## lithium silver antimonide (Li2AgSb) in Cmcm, +2.4% (001) biaxial strain
GGA-PBE results
wavenumber of the lowest-lying optical phonon at the Brillouin zone centre (negative if imaginary): 18.13 1/cm

## La2O2Se in P-3m1, +0.5% biaxial strain in the (10-10) plane
GGA-PBEsol results
ε_s: 16.5

## β-GaSe in P6_3/mmc, biaxially strained by -2.25% in the (0001) plane, cell otherwise fixed
r²SCAN0 results
calculated min. direct gap: 3.201 eV
experimental value: unstrained GaSe (P63/mmc): smallest direct gap 1.97 eV (powder, diffuse reflectance)

## Ca2Ru2N3F3 in Fmm2, in the Sr2Ru2N3F3 lattice
SCAN results
DOS near E_F (about ±0.2 eV): 0.169 states/eV per atom

## erbium cobalt indium germanide (Er4Co2InGe4) in C2/m
GGA-PBE results
a: 15.34 angstrom
b-axis length: 4.208 angstrom
c: 6.987 angstrom
angle β between the conventional lattice vectors a and c: 108.0 °

## Ti3Zn intermetallic in Pmm2, +0.75% (001) biaxial strain
GGA-PBEsol results
calculated E_gap: 0.00 eV

## HfVN2F2 in Pm, sheared by +2.25% between the [100] and [010] axes
GGA-PBEsol results
remark: doubtful
shearing stress (τ): -0.629 GPa

## Cu4OS in P-43m, -2% uniaxial strain along [111]
GGA-PBEsol results
atomic volume: 15.6 Å3/atom

## InGa3Se4 in Cm, -0.8% biaxial strain in the (100) plane
rev-vdW-DF2 results
atomic volume: 25.9 Å3/atom

## NaLaSn2O6 in Fm-3m
GGA-PBE results
electron band mass: 0.20 mₑ

## zirconium tungsten germanide (ZrWGe2) in P-6m2
PET-OMat-S (machine-learned potential) results
atomic volume: 18.8 Å3/atom

## Li4CdGeO4 in C2/m
MACE-MPA-0 (machine-learned potential) results
heat of formation: -1.45 eV atom⁻¹

## WSeTe in P-6m2
LDA results
remark: doubtful: it includes the strain energy of another functional's geometry
heat of formation: -0.31 eV atom⁻¹

## ordered Ga0.5Al0.5As in P4/mmm
WC results
atomic volume: 18.6 Å3/atom

## strontium lead titanium oxide (Sr2PbTiO6) in P4mm, sheared by +4.5% between the [110] and [001] axes
GGA-PBE results
harmonic mean of the directional hole effective masses: 1.556 mₑ
elastic strain energy: 3.139 meV per atom
shearing stress (τ): 1.512 GPa

## Pb2CGe in P3m1
GGA-PBEsol results
heat of formation: 1.01 eV atom⁻¹

## hafnium tantalum carbide (HfTa3C4) in C2/m, -1% (100) biaxial strain
GGA-PBEsol results
calculated E_gap: 0.00 eV

## InAl2Sb3 in Cm
GGA-PBEsol results
mean distance between the antimony site and the 4 closest atoms: 2.721 angstrom

## quartz (SiO2) in P3_121
r²SCAN results
elastic modulus C33: 106.2 GPa
elastic modulus C44: 58.35 GPa
ν_H: 0.084
longitudinal acoustic velocity (polycrystalline average): 6.033 km s⁻¹
polycrystalline transverse sound velocity: 4.066 km s⁻¹
Debye temperature from elastic wave velocities: 567.5 K
experimental value: C33 104.98 GPa (α-quartz), C44 57.9 GPa (quartz, single crystal, 293 K), Poisson's ratio 0.084 (low quartz, 296 K), longitudinal speed of sound 5900 m/s (quartz), transverse speed of sound 4.05 km/s (Voigt-Reuss-Hill average of measured elastic constants), Debye temperature 558 K (α-quartz, low-temperature limit)

## ordered RuGe0.5Si0.5 in Pmn2_1
WC results
DOS near E_F (about ±0.2 eV): 0.754 states/eV per atom

## tantalum nitride (TaN) in P6_3/mmc
GGA-PBEsol results
DOS near E_F (about ±0.2 eV): 0.233 states/eV per atom

## tantalum vanadium nitride (Ta2VN3) in P-6
GGA-PBEsol results
DOS near E_F (about ±0.2 eV): 0.188 states/eV per atom

## ordered Hf0.5Ti0.5SeTe, isolated sheet, in the HfZrSe2Te2 lattice
GGA-PBEsol results
work function: 5.20 eV

## ordered Ge0.25Si0.75 in R3m, at 1 GPa
GGA-PBEsol results
atomic volume: 20.5 Å3/atom